Simulation summary

formula, space group, case, theory, remark, result, experimental value
MnRh2Cd4, "P4/mmm, No. 123", at the lattice parameters of MnRh2Ga4, SevenNet-l3i5 (machine-learned potential), -, "single-crystal elastic constant C44 49.30 GPa; Hill-averaged Poisson ratio 0.438; longitudinal wave velocity of the polycrystalline aggregate 4.428 km s⁻¹; speed of sound (shear waves, polycrystal) 1.467 km s⁻¹; θ_D from elastic constants 200.6 K", -
MgSc2Rh, "P4/mmm, No. 123", -, PBEsol, -, lowest optical-branch frequency at the BZ center (negative for an imaginary mode) 126.6 cm-1, -
CaTa2O6, "P4/mmm, No. 123", -, r²SCAN, -, formation energy from the elements -3.3 eV atom⁻¹, -
FeO, "P6_3mc, No. 186", at the lattice parameters of CoO, r2SCAN+SOC, -, D(E) averaged from about 0.2 eV below to about 0.2 eV above E_F 0.205 states/eV per atom; maximum atom-resolved spin moment 3.618 μ_B; largest absolute orbital contribution to an atom's magnetic moment 0.040 μ_B, "FeO (Fm-3m): ordered moment 4.03 μB (for Fe, for the composition Fe₀.₉₉O, at 8 K, by neutron diffraction, on a powder)"
PtZn8, I4/mmm, -1% biaxial strain in the (001) plane, PBEsol, -, cell volume per atom 14 Å3/atom, -
InGa2, "I4/mmm, No. 139", -, r²SCAN, "doubtful: the k-mesh, or the interpolation on it, may be too coarse", cell length a 3.141 angstrom; unit-cell parameter c 12.60 angstrom, -
Hf2NbB4, Immm, -, PBEsol, -, theoretical band-gap energy 0.0 eV, -
Mn2Pd4InBi, "R-3m, No. 166", -, r²SCAN, -, formation energy from the elements -0.4 eV atom⁻¹, -
Ba2HfZrF12, "C222, No. 21", +1% isotropic strain within the (100) plane, CHGNet 0.3.0 (machine-learned potential), -, E(ε) − E(0) 1.446 meV atom⁻¹; direction-averaged in-plane stress σ_ip (positive for tension) 1.466 GPa, -
NbWC2, "Pmm2, No. 25", [100] axis strained uniaxially by +2%, r²SCAN, -, D(E) averaged from about 0.4 eV below to about 0.4 eV above E_F 0.507 states/eV per atom; E(ε) − E(0) 9.957 meV atom⁻¹; σ_uniaxial (tensile > 0) 14.66 GPa, -
Sc2FeIn4Sn2, I4/mmm, -, HSE06, -, formation energy from the elements -0.1 eV atom⁻¹, -
K2H4CoS2O10, P-1, -, PBEsol, -, formation energy from the elements -1.5 eV atom⁻¹, -
Hf2MoIn, "P4/mmm, No. 123", -, HSE12s, -, D(E) averaged from about 0.2 eV below to about 0.2 eV above E_F 0.393 states/eV per atom; avg. Fermi velocity v_F 5.375 10⁵ m/s, -
Cs2LiRhF6, "P-3m1, No. 164", -, PET-MAD-S 1.6 (machine-learned potential), -, Hill-averaged shear modulus G_H 12.23 GPa; Young's modulus (Voigt–Reuss–Hill average) 31.85 GPa; single-crystal elastic constant C11 46.88 GPa; single-crystal elastic constant C12 19.18 GPa; single-crystal elastic constant C13 10.30 GPa; single-crystal elastic constant C33 69.92 GPa, -
Sr2Rh4CuSb3, "P-4m2, No. 115", -, r²SCAN, -, cell length a 4.414 angstrom; unit-cell parameter c 10.75 angstrom; calculated density 8.053 g/cc; mean nearest-neighbor separation 2.750 angstrom, -
BaSrLaTaO6, "Cm, No. 8", [001] axis strained uniaxially by -1.5%, HSE06, -, theoretical band-gap energy 5.2 eV, -
Sr4Ti3O10, I4/mmm, +4.5% shear strain between [110] and [001], r²SCAN, -, E(ε) − E(0) 7.284 meV atom⁻¹; shear stress τ 4.091 GPa, -
Fe3GeO4, "I-42m, No. 121", at a pressure of 1.5 GPa, OFR2, not the ground state, D(E) averaged from about 0.2 eV below to about 0.2 eV above E_F 0.474 states/eV per atom; spin polarization ratio near the Fermi energy -100 %; maximum atom-resolved spin moment 3.625 μ_B, -
ZrGeO4, "P4/nbm, No. 125", -1% isotropic strain within the (001) plane, GW (G₀W₀@r2SCAN), -, theoretical band-gap energy 5.6 eV, -
Cu3Ir4, I4/mmm, -, r²SCAN, -, cell volume per atom 13 Å3/atom, -
K4CuBr5, "R3m, No. 160", -, PET-MAD-S 1.6 (machine-learned potential), without LO-TO splitting, highest Γ-point phonon frequency 204 cm-1, -
beta-MnB, -, [010] axis strained uniaxially by -1.5%, PBEsol+DMFT, -, highest long-lived on-site d-electron moment in the paramagnetic (PM) phase 1.104 μ_B; maximum short-time (τ = 0) d-shell moment 2.162 μ_B; mass enhancement m*/m 2.651, -
LiBSe2, "I-42d, No. 122", -, evGW0@PBEsol, -, theoretical minimum direct band gap 3.101 eV; optical transition energy (median) 7.124 eV, -
Mg2Y3, "P4/mmm, No. 123", at a pressure of 1.5 GPa, revTPSS, -, reflectance (589 nm) 55.81 %; n(589 nm) 2.715; k (589 nm) 3.282; k (193 nm) 2.121, -